Crystal & Symmetry & Case & Theory & Remark & Result & lab value \\
\hline
AgScInAl & Pmmm & +0.75% uniaxial strain along [010] & MACE-MPA-0 (machine-learned potential) & - & V/N 19.7 A^3/atom & - \\
Cu2HgSnTe4 & I-4 & - & HSE12s & - & calculated E$_g$ 0.39 eV & - \\
rhombohedral C$_4$Cl$_3$CoO$_4$Ge & R3 & pressurized to 1 GPa & r2SCAN+D3(BJ) & without LO-TO splitting & highest-frequency Γ mode without LO–TO splitting 2176 cm-1 & - \\
tetragonal Hf-Pd-Hg compound HfPdHg$_2$ & P4/mmm & - & TPSS & doubtful & mean Fermi velocity ⟨v$_F$⟩ 4.483 10⁵ m/s & - \\
tetragonal Nb-Fe-Au compound Nb$_5$Fe$_4$Au & P4/mmm & - & DFT-r2SCAN & doubtful & Voigt–Reuss–Hill shear modulus 54.02 GPa; E$_{VRH}$ 146.8 GPa; single-crystal elastic constant C11 242.2 GPa; single-crystal elastic constant C12 128.0 GPa; single-crystal elastic constant C13 143.9 GPa; single-crystal elastic constant C33 241.0 GPa & - \\
trigonal K-Li-Ac-Bi compound KLi$_2$AcBi$_2$ & P$\bar{3}$m1 & - & DFT-r2SCAN & - & V/N 32.0 A^3/atom & - \\
HfTi5C4 & P3m1 & at 16 GPa & DFT-r2SCAN & - & DOS within ~0.2 eV of E$_F$ 0.287 states/eV per atom & - \\
Y2Ni4AlSi3 & P-4m2 & +1.6% biaxial strain in the (001) plane & BEEF-vdW & - & V/N 15.5 A^3/atom & - \\
tetragonal Ba$_5$P$_2$OSe & P4/mmm & - & MACE-MPA-0 (machine-learned potential) & without LO-TO splitting & highest-frequency Γ mode without LO–TO splitting 279 cm-1 & - \\
monoclinic Fe-Sn compound Fe$_5$Sn & C2/m & spin-restricted & DFT-PBEsol & - & V/N 11.5 A^3/atom & - \\
rhombohedral erbium copper oxide (ErCuO$_3$) & R$\bar{3}$c & - & DFT-PBEsol & not the ground state & magnetic moment 0.60 Bohr magnetons per atom & - \\
orthorhombic GeH$_4$ & Pmma & - & DFT-HSE06 & - & calculated E$_g$ 0.00 eV & - \\
tetragonal lead magnesium sulfide (Pb$_3$MgS$_4$) & P4/mmm & +3% biaxial strain in (001), no Poisson relaxation & DFT-HSE06 & - & calculated E$_g$ (direct) 0.992 eV; hole effective mass (harmonic mean over directions) 0.167 mₑ; strain energy per atom 18.55 meV/atom; mean in-plane stress σ$_∥$ (positive = tensile) 3.723 GPa & - \\
orthorhombic Fe-Pt-Ni compound Fe$_2$Pt$_2$Ni$_3$ & Cmmm & - & DFT-PBEsol & - & magnetic moment 1.15 Bohr magnetons per atom & - \\
cubic PbTi$_2$GeO$_6$ & Fm$\bar{3}$m & pressurized to 8 GPa & LAK & - & hole effective mass (harmonic mean over directions) 0.475 mₑ & - \\
hexagonal Sc-Al compound Sc$_5$Al & P$\bar{6}$2m & - & DFT-PBEsol & - & E$_{form}$ -0.11 eV/atom & - \\
CoPt3 & Pm-3m & spins parallel & AM05 & - & magnetic moment 0.71 Bohr magnetons per atom & Co0.25Pt0.75 (Pm-3m): saturation moment per atom = 0.7 μB \\
monoclinic BeCd$_2$SSe$_2$ & Cm & - & DD-RSH-CAM & - & calculated E$_g$ (direct) 2.735 eV & - \\
rhombohedral tantalum niobium sulfide (TaNbS$_4$) & R3m & - & SCAN+rVV10 & - & E$_{form}$ -1.20 eV/atom & - \\
rhombohedral lead zinc telluride (PbZn$_4$Te$_5$) & R$\bar{3}$m & pressurized to 4 GPa & vdW-DF3-opt1 & - & DOS within ~0.2 eV of E$_F$ 0.307 states/eV per atom & - \\
HfSnS4 & C2/m & +1.5% biaxial strain in the (100) plane & DFT (LDA) & - & DOS within ~0.2 eV of E$_F$ 0.112 states/eV per atom & - \\
orthorhombic calcium lead hydride (Ca$_3$PbH$_2$) & Cmcm & - & DFT-r2SCAN & - & K$_0$ 37 GPa & - \\
tetragonal Zr-Mo compound Zr$_7$Mo & P4/mmm & - & SevenNet-0 (machine-learned potential) & - & single-crystal elastic constant C44 0.66 GPa; ν (Hill average) 0.476 & - \\
monoclinic CuAgC$_8$As$_6$ & Cm & - & r2SCAN+rVV10 & doubtful: it includes the strain energy of another functional's geometry & E$_{form}$ 0.70 eV/atom & - \\
Mo5RhPt2 & P3m1 & - & DFT-PBEsol & - & DOS within ~0.2 eV of E$_F$ 0.947 states/eV per atom & - \\
tetragonal Sc-Co-Zn compound Sc$_3$Co$_2$Zn & P4/mmm & - & DFT-r2SCAN & - & speed of sound (shear waves, polycrystal) 3.333 km/s; elastic-constant Debye temperature T$_D$ 430.9 K & - \\
stannite Cu$_2$HgSiTe$_4$ & - & uniaxial strain ∥ [100]: -2% & DFT-HSE06 & - & calculated E$_g$ 0.86 eV & - \\
rhombohedral NaLiHfTeO$_6$ & R3 & - & SevenNet-l3i5 (machine-learned potential) & - & K$_0$ 62 GPa & - \\
hexagonal niobium aluminum nitride (Nb$_2$AlN) & P6$_3$/mmc & - & DFT-PBEsol & - & DOS within ~0.2 eV of E$_F$ 0.286 states/eV per atom; Voigt–Reuss–Hill shear modulus 118.5 GPa; E$_{VRH}$ 298.4 GPa; single-crystal elastic constant C11 331.1 GPa; single-crystal elastic constant C12 136.4 GPa; single-crystal elastic constant C13 143.1 GPa & - \\
1T-TiS$_2$ & - & +3% [1$\bar{1}$00]/[11$\bar{2}$0] shear strain & v2-sregTM & - & DOS within ~0.2 eV of E$_F$ 0.097 states/eV per atom & - \\
SrCa2WN4 & Pmn21 & - & vdW-DF-cx & - & E$_{form}$ -1.17 eV/atom & - \\
cubic cesium lutetium fluoride (Cs$_3$LuF$_6$) & Fm$\bar{3}$m & - & DFT-HSE06 & - & calculated E$_g$ (direct) 7.663 eV & - \\